First-principles data

Ba2CuO3 (Immm), +2.4% uniaxial strain along [010] | r2SCAN | density of states within about 0.2 eV of the Fermi level: 0.117 states/eV per atom | energy relative to the unstrained cell: 3.278 meV/atom | uniaxial stress, positive in tension: 2.727 GPa
C10H8Br2Cl2N2Pd (P-1, No. 2) | r2SCAN+D3(BJ) | volume: 13.7 Å³ per atom [experiment: volume 14.00 Å³/atom (150 K, diffraction)]
Nb6MoCo (Pmmm) | optB88-vdW | density of states within about 0.2 eV of the Fermi level: 0.798 states/eV per atom
Nb6Co7 μ phase | PBEsol | volume: 13.2 Å³ per atom
YTaN2O (P4mm, No. 99) | LAK | mean electron mass: 0.35 electron masses
C8H32B6CrO2 (P21/c, No. 14) | r2SCAN+rVV10 (remark: not the ground state; doubtful: the run may have ended in a false, metastable or unconverged electronic or spin state) | volume: 7.9 Å³ per atom [experiment: volume 8.84 Å³/atom (193 K, diffraction)]
BaCaMnO4 (I4mm, No. 107), using the BaSrMnO4 cell parameters | HSE06 | mean distance to the nearest neighbour: 2.082 Å | mean distance from the Ca site to its 9 nearest neighbours: 2.631 Å
BaSrLaBiO6 (Cm, No. 8), using the BaSrLaTaO6 cell parameters | mBJ (remark: doubtful) | hole mass (harmonic mean over directions): 1.129 m_e